Calculated properties

DFT (r2SCAN) run on BaGaSi [P-6m2] finished: atomic volume = 26.7 A^3/atom
DFT (r2SCAN) run on Sc2IrGa [Fm-3m] finished: calculated energy band gap = 0.00 eV
revTPSS run on AgSbS [C2/m], pressurized to 6 GPa finished: atomic volume = 20.6 A^3/atom
MS2 run on GaSb finished: atomic volume = 28.6 A^3/atom
revTPSS run on CaRu2Sb2 [I4/mmm] finished: electronic DOS in a window of about ±0.2 eV centered on the Fermi energy = 0.366 states/eV per atom
DFT (r2SCAN) run on CrPdNi4 [F-43m], with the lattice vectors of WPdNi4 finished: mean nearest-neighbour distance = 2.447 Å, ⟨dNN⟩ (Cr site, 16-fold coordination) = 2.750 Å
hybrid DFT (HSE06) run on BaTiP2S8 [P-3], +3% biaxial strain in the (0001) plane finished: calculated energy band gap = 1.56 eV
vdW-DF3-opt1 run on SrGa2Bi [P4/mmm] (remark: without LO-TO splitting) finished: ω_max(Γ) = 150 cm⁻¹
DFT-PBEsol run on HfZr3Pd2 [P4mm], at 4 GPa finished: electronic DOS in a window of about ±0.2 eV centered on the Fermi energy = 0.652 states/eV per atom
PET-OMAD-S (machine-learned potential) run on TiNbRu2 [P4/mmm] finished: atomic volume = 14.8 A^3/atom
DFT-PBEsol run on KNa2TlBrCl3 [Pm] finished: calculated energy band gap = 3.47 eV
hybrid DFT (HSE06) run on B19 VPt, +1.6% strain along the [010] axis, no transverse cell relaxation finished: electronic DOS in a window of about ±0.2 eV centered on the Fermi energy = 0.773 states/eV per atom, mean Fermi velocity ⟨vF⟩ = 4.020 10⁵ m/s, E(ε) − E(0) = 5.972 meV atom⁻¹, uniaxial stress (+ tensile, − compressive) = 8.423 GPa
hybrid DFT (HSE06) run on CsNaY2Se4 [P-6m2] finished: atomic volume = 29.1 A^3/atom
hybrid DFT (HSE06) run on HfSn2 [Cmcm] finished: atomic volume = 22.6 A^3/atom
DFT-PBEsol run on CuIrS2 [R-3m] finished: bulk modulus B0 = 128 GPa
PET-MAD-S 1.6 (machine-learned potential) run on BeZn2STeSe [C2] finished: isotropic aggregate VS = 2.700 km s⁻¹, Debye temperature (elastic) = 321.6 K
r2SCAN+SOC run on AgPS3 [Immm] (remark: doubtful) finished: directionally averaged hole effective mass (harmonic mean) = 1.196 mₑ
MACE-MPA-0 (machine-learned potential) run on ZrNiSi [P-62m] finished: atomic volume = 15.1 A^3/atom
PET-OMAD-S (machine-learned potential) run on Y3Rh2Ag [P4/mmm], under biaxial strain of -0.75% in the (001) plane (remark: without LO-TO splitting) finished: ω_max(Γ) = 184 cm⁻¹
hybrid DFT (HSE06) run on CSi9 [I-4] finished: calculated direct gap Eg,dir = 1.688 eV
DFT (r2SCAN) run on SrCa5O6 [C2/m] finished: softest optical mode frequency at q = 0 (negative if unstable) = 153.5 cm⁻¹, direction-averaged optical dielectric constant = 3.527, mean long-wavelength refractive index = 1.878
DFT-PBEsol run on SrCaN2H [P-1] finished: calculated energy band gap = 0.00 eV
r2SCAN+D3(BJ) run on CrB-type NbB, under biaxial strain of +1.6% in the (001) plane finished: electronic DOS in a window of about ±0.2 eV centered on the Fermi energy = 0.235 states/eV per atom, mean Fermi velocity ⟨vF⟩ = 6.114 10⁵ m/s, E(ε) − E(0) = 10.44 meV atom⁻¹, average in-plane stress (tensile positive) = 8.988 GPa
DFT (r2SCAN) run on CaMg3Se4 [Cm], -3.6% uniaxial strain along [010], other dimensions held finished: static dielectric constant κ = 6.6
PBEsol+DMFT run on Sr2FeAgO6 [R-3] finished: largest paramagnetic-state d-shell local moment at long times = 3.174 μB, max. d-shell μ_inst = 3.405 μB
DFT-PBEsol run on B2 MnPd [Pm-3m], under biaxial strain of -1% in the (110) plane (remark: not the ground state; doubtful) finished: mean Fermi velocity ⟨vF⟩ = 4.867 10⁵ m/s
DFT-PBEsol run on Zn2Cu3Ge [R-3m], with the lattice vectors of Mg2Cu3Ge finished: electronic DOS in a window of about ±0.2 eV centered on the Fermi energy = 0.291 states/eV per atom, ħω_p (directional average) = 6.201 eV, bare in-plane plasma frequency ωp,ab = 6.081 eV, bare c-axis plasma frequency ωp,c = 6.436 eV, orientationally averaged ρλ figure of merit = 11.99 10⁻¹⁶ Ω m², product of resistivity and electron mean free path in the ab plane = 12.66 10⁻¹⁶ Ω m²
DFT-PBEsol run on YNbO4 [P2/c] finished: atomic volume = 12.0 A^3/atom [measured: YNbO4 (C2/c): volume 12.22 Å³/atom (diffraction)]
DFT (r2SCAN) run on CaGa2SiP4 [I-42m] finished: electron effective mass m* = 0.14 mₑ
optPBE-vdW run on CsNa2Au3Bi2 [R-3m] (remark: doubtful: it relaxed to a cell whose proportions differ from the given one's by over 8%) finished: Debye temperature (elastic) = 113.6 K
rev-vdW-DF2 run on WTa3 [Cmmm] finished: atomic volume = 17.4 A^3/atom
DFT (LDA) run on Ba2MgCu [R3m] finished: electronic DOS in a window of about ±0.2 eV centered on the Fermi energy = 0.853 states/eV per atom, mean Fermi velocity ⟨vF⟩ = 3.767 10⁵ m/s